Computed values

* Pb$_{2}$HfTiO$_{6}$ (space group Fm-3m), uniaxial [110] strain of +2.4%, laterally clamped: LDA+U calculated band gap 2.34 eV
* InGa$_{3}$Se$_{2}$S$_{2}$ (space group P3m1): PBE+D3(BJ) (remark: doubtful) mean electronic relative permittivity 7.338
* CdZnO$_{2}$ (space group R-3m): MACE-MPA-0 (machine-learned potential) energy of formation -1.26 eV per atom
* Mg$_{2}$CdZn$_{3}$O$_{6}$ (space group R3), +1.2% axial strain in the [0001] direction: DFT (PBEsol) lattice constant a 5.714 Å, lattice constant c 15.90 Å, density 5.022 g/cm³, mean distance to the nearest neighbour 1.985 Å, shortest distance from Cd to its first shell of neighbours 2.159 Å, longest distance from Cd to its first shell of neighbours 2.196 Å
* paraelectric LiTaO$_{3}$: DFT (PBEsol) volume 10.5 Å³ per atom [experiment: LiTaO3 (R3c): volume = 10.56 Å³/atom (diffraction)]
* Cd$_{3}$GaN (space group Pm-3m), lattice fixed to that of Zn$_{3}$GaN: r2SCAN+SOC density of states within about 0.2 eV of the Fermi level 0.382 states/eV per atom
* HfSn3O8 (space group Pmmm), +2.25% shear strain between [100] and [001]: DFT (PBEsol) calculated band gap 1.26 eV
* TaW$_{2}$N$_{3}$ (space group P-62c), under biaxial strain of +2.4% in the (0001) plane, other dimensions fixed: MACE-MPA-0 (machine-learned potential) energy relative to the unstrained cell 31.97 meV/atom, mean in-plane stress, positive in tension 18.39 GPa